First-principles data

| crystal | space group | system | functional | remark | result | measured |
|---|---|---|---|---|---|---|
| Ta5GaB2 | No. 69 | - | DFT (r2SCAN) | - | lattice parameter a 8.849 Å; unit cell dimension b 8.852 Å; c-axis lattice parameter 11.65 Å | - |
| IrAgBi2O8 | P2/m | - | DFT (r2SCAN) | - | lattice parameter a 4.751 Å; unit cell dimension b 6.967 Å; c-axis lattice parameter 4.792 Å | - |
| Hf3RhCo2 | No. 123 | - | DFT (r2SCAN) | - | lattice parameter a 3.209 Å; c-axis lattice parameter 9.546 Å | - |
| ordered Sn0.125Ge0.875 | No. 12 | - | DFT (r2SCAN) | - | lattice parameter a 14.20 Å; unit cell dimension b 8.196 Å; c-axis lattice parameter 7.089 Å | - |
| ordered Sc0.75Al0.25N | No. 59 | - | hybrid DFT (HSE06) | - | lattice parameter a 3.095 Å; unit cell dimension b 4.449 Å; c-axis lattice parameter 12.37 Å; density 4.247 g/cm3; ⟨dNN⟩ 2.157 Å; minimum interatomic distance 2.102 Å | - |
| TaMoSe4 | No. 51 | - | r2SCAN+D3(BJ) | - | lattice parameter a 12.90 Å; unit cell dimension b 3.377 Å; c-axis lattice parameter 5.858 Å; density 7.714 g/cm3; ⟨dNN⟩ 2.551 Å; mean interlayer distance 6.449 Å | - |
| 4H-ZnS | No. 186 | Sb at the Zn position (site 2 of 2), 25% Sb | DFT (r2SCAN) | - | lattice parameter a 3.758 Å; c-axis lattice parameter 14.02 Å; avg. dopant–NN distance (4 neighbors) 2.791 Å; per-atom volume change ΔV/V0 9.579 % | - |
| InGaAs2 | I-42m | - | DFT (r2SCAN) | - | lattice parameter a 5.887 Å; c-axis lattice parameter 23.55 Å | - |
| Zr2MoSi6 | No. 21 | - | DFT (r2SCAN) | - | lattice parameter a 4.850 Å; unit cell dimension b 8.536 Å; c-axis lattice parameter 6.696 Å | - |
| ordered Fe3Ge0.5Si0.5 | No. 123 | Ru at the Fe position (next to 8 Fe and 4 Ge), 1 in 24 | DFT (PBEsol) | - | lattice parameter a 3.550 Å; c-axis lattice parameter 7.216 Å; avg. dopant–NN distance (12 neighbors) 2.573 Å; per-atom volume change ΔV/V0 1.105 % | - |
| BaCrS3 | No. 194 | Yb at the Ba position, 25% Yb | DFT (PBEsol) | doubtful | lattice parameter a 6.493 Å; c-axis lattice parameter 5.448 Å; avg. dopant–NN distance (12 neighbors) 3.255 Å; per-atom volume change ΔV/V0 -3.264 % | - |
| Zr5Ge3O | No. 162 | - | DFT (r2SCAN) | - | lattice parameter a 8.003 Å; c-axis lattice parameter 5.618 Å | - |
| tetradymite-type Sb2SeTe2 | R-3m | Be substituting for Sb, 1 in 14 | r2SCAN+D3(BJ) | - | lattice parameter a 4.157 Å; c-axis lattice parameter 30.70 Å; avg. dopant–NN distance (6 neighbors) 3.115 Å; per-atom volume change ΔV/V0 -1.476 % | - |
| Au3Ag2Zn2 | No. 12 | Mg at the Zn position, 1 in 8 | DFT (r2SCAN) | - | lattice parameter a 9.035 Å; unit cell dimension b 4.058 Å; c-axis lattice parameter 6.460 Å; avg. dopant–NN distance (12 neighbors) 2.884 Å; per-atom volume change ΔV/V0 0.722 % | - |
| InGa4Al3Se8 | No. 156 | - | r2SCAN+D3(BJ) | - | lattice parameter a 3.780 Å; c-axis lattice parameter 32.65 Å | - |
| Ta5CN4 | No. 187 | B at the N position (site 2 of 2), 1 in 16 | DFT (r2SCAN) | - | lattice parameter a 2.969 Å; c-axis lattice parameter 14.38 Å; avg. dopant–NN distance (6 neighbors) 2.238 Å; per-atom volume change ΔV/V0 0.787 % | - |
| CaV2Ga4 | I4/mmm | - | DFT (r2SCAN) | - | lattice parameter a 6.649 Å; c-axis lattice parameter 5.140 Å | - |
| 4H-Ge | P63/mmc | Li substituting for Ge (site 2 of 2), 1.39% Li | DFT (r2SCAN) | - | lattice parameter a 3.997 Å; c-axis lattice parameter 13.20 Å; avg. dopant–NN distance (4 neighbors) 2.442 Å; per-atom volume change ΔV/V0 0.084 % | - |
| In2AsSb | Pm | - | DFT (r2SCAN) | - | lattice parameter a 6.321 Å; unit cell dimension b 4.478 Å; c-axis lattice parameter 13.47 Å | - |
| NbSn2S4Se2 | No. 12 | - | r2SCAN+D3(BJ) | - | lattice parameter a 13.61 Å; unit cell dimension b 3.597 Å; c-axis lattice parameter 8.849 Å; density 4.858 g/cm3; ⟨dNN⟩ 2.541 Å; lattice angle β of the conventional cell 103.4 degrees | - |
| Sr4Sn4O11 | No. 6 | Si at the Sn position (5-fold site), 1 in 8 | DFT (r2SCAN) | - | lattice parameter a 5.888 Å; unit cell dimension b 7.914 Å; c-axis lattice parameter 5.817 Å; avg. dopant–NN distance (5 neighbors) 1.906 Å; per-atom volume change ΔV/V0 1.910 % | - |
| L12 TiPd3 | - | - | DFT (r2SCAN) | - | lattice parameter a 3.898 Å | a = 3.82 Å (diffraction) |
| ZnAl3 | No. 12 | - | DFT (PBEsol) | - | lattice parameter a 4.862 Å; unit cell dimension b 2.817 Å; c-axis lattice parameter 9.331 Å; density 3.863 g/cm3; ⟨dNN⟩ 2.774 Å; lattice angle β of the conventional cell 100.1 degrees | - |
| Fe6Co2PdNi3 | No. 10 | Cu at the Co position, 1 in 4 | DFT (PBEsol) | - | lattice parameter a 5.041 Å; unit cell dimension b 3.540 Å; c-axis lattice parameter 7.961 Å; avg. dopant–NN distance (12 neighbors) 2.539 Å; per-atom volume change ΔV/V0 0.311 % | - |
| Na3TaS4 | I-42m | - | DFT (r2SCAN) | - | lattice parameter a 6.175 Å; c-axis lattice parameter 11.79 Å | - |
| IrTe6I3 | No. 167 | Pt at the Ir position, 1 in 4 | r2SCAN+rVV10 | - | lattice parameter a 15.47 Å; c-axis lattice parameter 10.04 Å; avg. dopant–NN distance (6 neighbors) 2.725 Å; per-atom volume change ΔV/V0 -0.006 % | - |
| CaCo2SiGe | I4mm | As substituting for Si, 1 in 5 | DFT (r2SCAN) | - | lattice parameter a 3.898 Å; c-axis lattice parameter 10.15 Å; avg. dopant–NN distance (4 neighbors) 2.291 Å; per-atom volume change ΔV/V0 0.633 % | - |
| CaTi2O4-type MgCr2O4 | - | S at the O position (next to 3 Cr and 2 Mg), 1 in 24 | DFT (r2SCAN) | not the ground state | lattice parameter a 2.908 Å; unit cell dimension b 9.581 Å; c-axis lattice parameter 9.852 Å; avg. dopant–NN distance (5 neighbors) 2.345 Å; per-atom volume change ΔV/V0 4.051 % | - |
| Cu2GeTe3 | No. 8 | vanadium at the Ge position, 1 in 5 | DFT (r2SCAN) | - | lattice parameter a 7.329 Å; unit cell dimension b 12.67 Å; c-axis lattice parameter 4.225 Å; avg. dopant–NN distance (4 neighbors) 2.643 Å; per-atom volume change ΔV/V0 -0.390 % | - |
| InGa2AlAs4 | No. 6 | Hg at the Ga position (site 2 of 2), 1 in 8 | DFT (r2SCAN) | - | lattice parameter a 7.128 Å; unit cell dimension b 4.108 Å; c-axis lattice parameter 7.103 Å; avg. dopant–NN distance (4 neighbors) 2.620 Å; per-atom volume change ΔV/V0 1.200 % | - |
| YInSe3 | No. 156 | Sb at the Se position (next to 1 In), 1 in 27 | r2SCAN+D3(BJ) | - | lattice parameter a 4.145 Å; c-axis lattice parameter 9.752 Å; average distance from the impurity site to its closest neighbour 2.680 Å; per-atom volume change ΔV/V0 0.885 % | - |
| Ca6Pt5Ag | Cmmm | - | DFT (r2SCAN) | - | lattice parameter a 4.924 Å; unit cell dimension b 14.81 Å; c-axis lattice parameter 7.040 Å; density 8.566 g/cm3; ⟨dNN⟩ 2.983 Å; minimum interatomic distance 2.966 Å | - |